| Compound | Space group | System | experiment | Theory | Remark | Result |
|---|---|---|---|---|---|---|
| Ti2SeS | Pmc21 | - | - | DFT-PBEsol | - | lattice constant a 3.338 Å; lattice constant b 6.022 Å; lattice constant c 6.292 Å; density 5.430 g/cm³; mean distance to the nearest neighbour 2.448 Å |
| rhombohedral ordered W0.5Mo0.5S2 | #160 | -2.4% isotropic strain within the (0001) plane | - | GFN1-xTB (tight binding) | doubtful: it relaxed to a cell whose proportions differ from the given one's by over 8% | electron effective mass 1.09 electron masses |
| tetragonal Al2 Co1 Cu1 | #123 | +1.5% axial strain in the [100] direction | - | DFT-PBE | - | magnetic moment 0.12 μB per atom |
| ZrTi7Si8 | Pmmm | +2% uniaxial strain along [100] | - | DFT-PBEsol | - | volume 14.7 Å³ per atom |
| rhombohedral Al1 O6 Sc2 Y1 | #146 | - | - | DFT-PBE | - | volume 11.5 Å³ per atom |
| cubic Ru2 Th1 | #227 | +1% isotropic strain within the (001) plane | unstrained Ru2 Th1 (Fd-3m): volume = 18.67 Å³/atom (diffraction) | CHGNet 0.3.0 (machine-learned potential) | - | volume 18.8 Å³ per atom |
| antiperovskite Ca3SnO | Pm-3m | +6.75% shear strain between [001] and [110] | - | r2SCAN+rVV10 | doubtful: the gap is so narrow that the bands may be crossed or inverted | computed smallest direct gap 0.039 eV |
| orthorhombic Si4 Ta1 Ti1 | #38 | - | - | DFT-PBEsol | - | volume 14.3 Å³ per atom |
| monoclinic Au1 Bi1 Cl4 | #12 | - | - | PBE+D3(BJ) | - | density 5.274 g/cm³; mean distance to the nearest neighbour 2.695 Å; lattice constant a 11.90 Å; lattice constant b 3.998 Å; lattice constant c 7.270 Å; β of the conventional cell 94.22 ° |
| monoclinic ordered Mg0.2Cd0.8O | #8 | +2% strain along the [010] axis, no transverse cell relaxation | - | HSE03 | - | computed band gap 1.29 eV |
| wurtzite magnesium telluride | #186 | - | volume = 32.42 Å³/atom (diffraction) | PET-OMat-S (machine-learned potential) | - | volume 34.5 Å³ per atom |
| orthorhombic ordered Mg0.2Cd0.2Hg0.6Te | #44 | - | - | DFT-PBEsol | - | volume 34.2 Å³ per atom |
| TiCo | Pm-3m | at 12 GPa | - | WC | - | density of states within about 0.2 eV of the Fermi level 1.163 states/eV per atom; mean Fermi velocity 3.392 10⁵ m/s; spin polarisation near the Fermi level 1.56 % |
| MgGeN2 | P3m1 | on the lattice of MgSiN2 | MgGeN2 (Pna21): band gap = 4.28 eV (film, optical transmittance) | DFT-PBEsol | - | computed smallest direct gap 0.640 eV |
| rhombohedral antimony | - | +2.4% strain along the [0001] axis, no transverse cell relaxation | - | SCAN | - | energy relative to the unstrained cell 2.954 meV/atom; uniaxial stress, positive in tension 1.325 GPa |
| ZrTiO4 | Cmmm | - | - | DFT-PBE | - | hole mass (harmonic mean over directions) 2.113 m_e |